Compound; Space group; lab value; Functional; Result
Na₄GaNp₃S₈; #166; -; r²SCAN; "magnetisation μ_0M 0.37 T; spin polarization at the Fermi level 75 %"
Tl₂CuI₂Cl₂; #139; -; r2SCAN+rVV10; "magnetisation μ_0M 0.056 T; spin polarization at the Fermi level -51 %"
K₃Np₂O₅F₂; #63; -; r2SCAN+U; magnetisation μ_0M 0.055 T
K3MnCr2Se6; C2/m; -; r²SCAN; "magnetisation μ_0M 0.41 T; spin polarization at the Fermi level 100 %"
BaZnVF7; P21/c; -; r2SCAN+U; magnetisation μ_0M 0.18 T
nickel manganite (NiMn₂O₄); #1; NiMn2O4 (phase not stated): saturation moment per atom 0.25 μB (4.2 K, cation distribution parameter y = 0.93); r2SCAN+U; magnetisation μ_0M 0.94 T
BaCePt₂As₂; #164; -; r²SCAN; "magnetisation μ_0M 0.064 T; spin polarization at the Fermi level 74 %"
Cs2UOCl5; I4mm; -; r2SCAN+U; magnetisation μ_0M 0.039 T
CeCu₂Al₃; #191; -; r²SCAN; "magnetisation μ_0M 0.12 T; spin polarization at the Fermi level 27 %"
U2Pt2Sn; P42/mnm; -; r²SCAN; "magnetisation μ_0M 0.009 T; spin polarization at the Fermi level -23 %"
YbRhF6; Fm-3m; -; r²SCAN; magnetisation μ_0M 0.084 T
Co₄Ni₈Rh; #12; -; r²SCAN; "magnetisation μ_0M 1.19 T; spin polarization at the Fermi level -69 %"
Na2CaPuBr8; P2/m; -; r2SCAN+rVV10; magnetisation μ_0M 0.12 T
tantalum disulfide (TaS₂); #194; -; r2SCAN+rVV10; "magnetisation μ_0M 0.13 T; spin polarization at the Fermi level -54 %"
La6InBi; P4/mmm; -; r²SCAN; "magnetisation μ_0M 0.056 T; spin polarization at the Fermi level -3 %"
CuMgPu₂O₈; #65; -; r²SCAN; magnetisation μ_0M 0.24 T
CaY₂RhO₆; #14; -; r²SCAN; magnetisation μ_0M 0.093 T
CaEu₂B₁₀O₁₉; #5; -; r²SCAN; magnetisation μ_0M 0.44 T
Tl₂Rh₂USe₆; #12; -; r2SCAN+rVV10; "magnetisation μ_0M 0.081 T; spin polarization at the Fermi level 61 %"
Zr₂CrZn; #123; -; r²SCAN; "magnetisation μ_0M 0.27 T; spin polarization at the Fermi level -46 %"
Ba₄Sr₄Ca₅; #87; -; r²SCAN; "magnetisation μ_0M 0.007 T; spin polarization at the Fermi level 11 %"
cobalt digermanide (CoGe₂); #58; -; r²SCAN; "magnetisation μ_0M 0.24 T; spin polarization at the Fermi level 26 %"
Ti3Ta; Pmm2; -; r²SCAN; "magnetisation μ_0M 0.045 T; spin polarization at the Fermi level 2 %"
LaCeMo₂O₈; #82; -; r2SCAN+U; magnetisation μ_0M 0.21 T
AgPuF₅; #15; -; r²SCAN; magnetisation μ_0M 0.46 T
CsPtTeO6; P312; -; r²SCAN; "magnetisation μ_0M 0.072 T; spin polarization at the Fermi level -99 %"
lanthanum cobalt oxyphosphide (LaCoPO); #129; saturation moment per atom 0.075 μB (1111-type tetragonal, powder, 5 K, SQUID dc magnetization); r²SCAN; "magnetisation μ_0M 0.10 T; spin polarization at the Fermi level 35 %"
PbEu(OH)₂Br₂; #8; -; r²SCAN; magnetisation μ_0M 0.53 T
Ti₈TaNb₂; #12; -; r²SCAN; "magnetisation μ_0M 0.15 T; spin polarization at the Fermi level 10 %"
V₄CoIr₅; #123; -; r²SCAN; "magnetisation μ_0M 0.22 T; spin polarization at the Fermi level -1 %"
RbKF₃; #74; -; r²SCAN; magnetisation μ_0M 0.11 T
HfFe6Al6; Immm; -; r²SCAN; "magnetisation μ_0M 0.78 T; spin polarization at the Fermi level -8 %"